Calculated properties

- Ta8MnFeP2 in P422, (1,1) superlattice: PBEsol formation energy -0.43 eV/atom
- vanadium monoboride in Pnma: PBEsol mean atomic volume 8.9 Å3/atom; vs measured: VB (Cmcm): volume 9.43 Å³/atom (diffraction)
- HgAsP in R3m: WC (remark: doubtful: it includes the strain energy of another functional's geometry) formation energy 0.15 eV/atom
- Ba2H2O2BrCl in P3m1, (2,2) superlattice: PBEsol+D3(BJ) calculated VBM–CBM gap 4.43 eV
- NbS2 in P63/mmc: optB88-vdW DOS within ~0.4 eV of EF 0.599 states/eV per atom
- IrPtCu in C2/m: PBEsol formation energy 0.06 eV/atom
- tin ditelluride in P-3m1: optPBE-vdW DOS within ~0.4 eV of EF 0.641 states/eV per atom
- Nb4MoCo3 in P4/mmm: PBEsol DOS within ~0.4 eV of EF 1.141 states/eV per atom